Simulation summary

With PET-OMAD-S (machine-learned potential), we obtain for PdSrH4 (#71) a volume of 11.8 Å³/atom.
Calculations on GaFrS2 (#15) with r²SCAN yield a volume of 32.8 Å³/atom.
With GGA-PBEsol, we obtain for RhScAl2S6 (R-3) a volume of 18.1 Å³/atom.
Calculations on CaMgO2 (calcium magnesium dioxide) (#129) with vdW-DF3-opt2 yield a volume of 12.7 Å³/atom.
With OFR2, we obtain for Ni2SrAs2 (#139) ((100)-plane biaxial strain: -1.5%) a volume of 17.2 Å³/atom.
Calculations on BiAlZnTe (#8) with GGA-PBEsol yield a volume of 30.0 Å³/atom.
With PET-MAD-S 1.6 (machine-learned potential), we obtain for GaAgFr2F6 (#225) ((111)-plane biaxial strain: -0.75%) a volume of 18.1 Å³/atom.
With PET-OMAD-S (machine-learned potential), we obtain for In2CaSe4 (#97) a volume of 26.7 Å³/atom.
With GGA-PBEsol, we obtain for Na2CuSbS4 (I-42m) a volume of 24.0 Å³/atom.
Calculations on Cd4HgSe5 (I-4) with GGA-PBEsol yield a volume of 28.3 Å³/atom.
With PET-OMAD-S (machine-learned potential), we obtain for Mg2SiO4 (dimagnesium silicate) (#122) (under 3 GPa pressure) a volume of 10.7 Å³/atom. Experiment gives Mg2SiO4 (Pnma) at ambient pressure a volume of 10.37 Å³/atom (diffraction).
With PET-OMat-S (machine-learned potential), we obtain for PbSnGe2Si8 (#1) ((010)-plane biaxial strain: +1.2%) a volume of 23.8 Å³/atom.
With vdW-DF-C09, we obtain for CuV2Ti (#216) a volume of 13.3 Å³/atom.
With MACE-MPA-0 (machine-learned potential), we obtain for Ce2O2S (P-3m1) a volume of 18.3 Å³/atom.
Calculations on Sc2MnFeAu8 (I4/mmm) with HSEsol yield a volume of 17.1 Å³/atom.
Calculations on ordered Hg0.4Zn0.6S (#160) (under uniaxial strain of +1% in the [11-20] direction) with SevenNet-l3i5 (machine-learned potential) yield a volume of 22.9 Å³/atom.
Calculations on In4NAs2P (#156) with HSE yield a volume of 24.3 Å³/atom.
With BEEF-vdW, we obtain for InZn3GaSe6 (R3m) a volume of 25.5 Å³/atom.
With r²SCAN, we obtain for TaNbV2O10 (Amm2) a volume of 15.4 Å³/atom.
Calculations on Ga4NAs2Sb (#121) (under 0.5 GPa pressure) with PET-OMAD-S+D3(BJ) (machine-learned potential) yield a volume of 19.5 Å³/atom.
With WC, we obtain for B3 beryllium monosulfide ((111)-plane biaxial strain: +1%) a volume of 14.5 Å³/atom.
Calculations on NbFeF6 (#225) with GGA-PBEsol yield a volume of 15.9 Å³/atom. Experimentally, NbFeF6 (R-3) has a volume of 14.92 Å³/atom (diffraction).
With PET-OMAD-S (machine-learned potential), we obtain for CdZrF6 (Fm-3m) (at 16 GPa) a volume of 16.2 Å³/atom.
With vdW-DF-cx, we obtain for geikielite (magnesium titanium trioxide) (under uniaxial strain of -3% in the [0001] direction) a volume of 10.2 Å³/atom. In experiments on unstrained MgTiO3 (R-3), the volume is 10.26 Å³/atom (diffraction).